Calculated properties

When monoclinic Bi2In4SeTe8 (space group Cm, No. 8) is calculated with PET-OMat-S+D3(BJ) (machine-learned potential), the enthalpy of formation is -0.25 eV/atom.

When rhombohedral Nb2MnCoSb2 (space group R3m, No. 160) is calculated with PBEsol, the computed direct gap Eg,dir is 0.289 eV.

When CuFeSe2 (space group P-42m) (+3% biaxial strain in the (001) plane) is calculated with PBEsol, the total magnetic moment per atom is 0.00 Bohr magnetons per atom.

We ran PBE on orthorhombic ordered Hf0.75Zr0.25O2 (space group Pmm2, No. 25) (uniaxial [010] strain of +2%) and found that its unit-cell edge length a is 3.555 Å, its unit cell dimension b is 7.337 Å, its lattice constant c is 5.236 Å, its volumetric mass density is 9.177 g/cc, its average nearest-neighbor distance ⟨dNN⟩ is 2.065 Å and its shortest bond length from O to its first coordination sphere is 2.053 Å.

We ran HSE06@PBE on a sheet of Ge4SSeTe2 and found that its computed direct gap Eg,dir is 0.903 eV.

We ran r²SCAN on tetragonal ordered PbTi0.5Zr0.5O3 (space group P4/mmm, No. 123) and found that its enthalpy of formation is -2.63 eV/atom.

We ran r²SCAN on orthorhombic Ta2TiMoS8 (space group Pmm2, No. 25) ((010) plane strained biaxially by +1%) and found that its mean density of states in a window of roughly ±0.4 eV centred on EF is 0.584 states/eV per atom.

When trigonal ordered Hg0.5Mg0.5S (space group P3m1, No. 156) is calculated with MACE-MPA-0 (machine-learned potential), the compression modulus is 51 GPa.

We ran PBE on tetragonal HgPtSb (space group P4/nmm, No. 129) (pressurized to 1.5 GPa) (remark: doubtful) and found that its mean density of states in a window of roughly ±0.2 eV centred on EF is 0.466 states/eV per atom.

When ZrVN2 (space group Pmm2) is calculated with PBEsol, the mean density of states in a window of roughly ±0.2 eV centred on EF is 0.749 states/eV per atom, the average vF is 2.248 10⁵ m/s, the spin polarisation near the Fermi level is -6.52 % and the highest spin moment of any atom is 0.131 Bohr magnetons.

We ran PBEsol on monoclinic GeSn2N4 (space group P2_1/m, No. 11) (uniaxial [001] strain of +2%) and found that its total energy per atom referenced to zero strain is 2.132 meV per atom and its uniaxial stress (tension positive) is 2.337 GPa.

We ran r²SCAN on rhombohedral ScIn2GaO6 (space group R3, No. 146) (remark: doubtful) and found that its mh* (harmonic average over directions) is 1.675 m_0.

When orthorhombic Pb2CdSe3 (space group Immm, No. 71) is calculated with PET-OMat-S (machine-learned potential), the cell volume per atom is 27.9 Å^3/atom.

We ran PBEsol on tetragonal Ti3Nb2Al11 (space group P4mm, No. 99) and found that its computed E_gap is 0.00 eV.

When monoclinic PtNi4Zn5 (space group C2/m, No. 12) (uniaxial [100] strain of +3%) is calculated with PBEsol, the unit-cell edge length a is 7.890 Å, the unit cell dimension b is 3.741 Å, the lattice constant c is 8.275 Å, the volumetric mass density is 10.33 g/cc, the average nearest-neighbor distance ⟨dNN⟩ is 2.483 Å and the shortest bond length from Ni to its first coordination sphere is 2.459 Å.

When hexagonal Ti6AlSb (space group P-6m2, No. 187) (pressurized to 7.5 GPa) is calculated with r²SCAN, the mean density of states in a window of roughly ±0.2 eV centred on EF is 0.915 states/eV per atom.

We ran PET-OMat-S (machine-learned potential) on cubic Ca6SnBiN2 (space group Fm-3m, No. 225) and found that its cell volume per atom is 23.6 Å^3/atom.

When monoclinic TiNbVN3 (space group C2/m, No. 12) is calculated with MACE-MPA-0 (machine-learned potential), the cell volume per atom is 9.7 Å^3/atom.

We ran PBE on beta-GaN (pressurized to 4 GPa) and found that its average electronic part of the relative permittivity is 5.797. As measured, GaN (zinc blende, F-43m) at ambient pressure has an electronic permittivity of 5.35 (single crystal, 300 K).

When orthorhombic ordered Co2Hf0.5Zr0.5Si2 (space group Cmmm, No. 65) (uniaxial [010] strain of -1.5%) is calculated with PBE, the unit-cell edge length a is 5.306 Å, the unit cell dimension b is 9.491 Å, the lattice constant c is 5.307 Å, the volumetric mass density is 7.676 g/cc, the average nearest-neighbor distance ⟨dNN⟩ is 2.366 Å and the shortest bond length from Zr to its first coordination sphere is 2.895 Å.

We ran PBEsol on monoclinic ordered Zr0.5Ti0.5O2 (space group Cm, No. 8) (uniaxial [010] strain of +0.8%) and found that its longest O bond length in the first coordination shell is 2.289 Å and its mean lateral strain ε_lat is -0.215 %.

When tetragonal Tl2CrMnCl6 (space group P4/mmm, No. 123) is calculated with PBE, the total magnetic moment per atom is 0.90 Bohr magnetons per atom.

When trigonal LaAgOS (space group P3m1, No. 156) is calculated with PBE, the cell volume per atom is 22.4 Å^3/atom. Measurements on LaAgOS (P4/nmm) find a volume of 18.53 Å³/atom (diffraction).

We ran GW (G0W0@PBE) on tetragonal BaCu2S2 (uniaxial [100] strain of +2%) and found that its computed direct gap Eg,dir is 0.820 eV. Experiment gives unstrained BaCu2S2 (α, Pnma) a band gap of 2.3 eV.

We ran LDA on monoclinic KH2PO3S (space group Cm, No. 8) and found that its mh* (harmonic average over directions) is 7.336 m_0.

We ran PBEsol on orthorhombic TaVO5 (space group Pmn2_1, No. 31) and found that its mh* (harmonic average over directions) is 2.306 m_0.

We ran rev-vdW-DF2 on alpha-PbO (under biaxial strain of -1.5% in the (001) plane, other dimensions fixed) and found that its lowest optical-branch frequency at the BZ center (negative for an imaginary mode) is 83.91 cm⁻¹.

We ran PBE on a 2D sheet of SnSO4 (biaxial strain ε∥ = -1%) and found that its electron affinity (EA) is 3.63 eV.

We ran LAK on fcc Ni and found that its cell volume per atom is 11.2 Å^3/atom. In the lab, it shows a volume of 10.94 Å³/atom (diffraction).

When trigonal ordered Na0.5Li0.5S (space group P3m1, No. 156) (ordering with P3m1 symmetry, 75% of pairs unlike) is calculated with PBE, the electron band mass is 0.43 m_0.

When Sr3Fe2O5Cl2 (space group I4/mmm) is calculated with PBE (remark: doubtful: it includes the strain energy of another functional's geometry), the enthalpy of formation is -2.17 eV/atom.

We ran MACE-MPA-0 (machine-learned potential) on rhombohedral LaBiRu2O6 (space group R3, No. 146) and found that its enthalpy of formation is -1.67 eV/atom.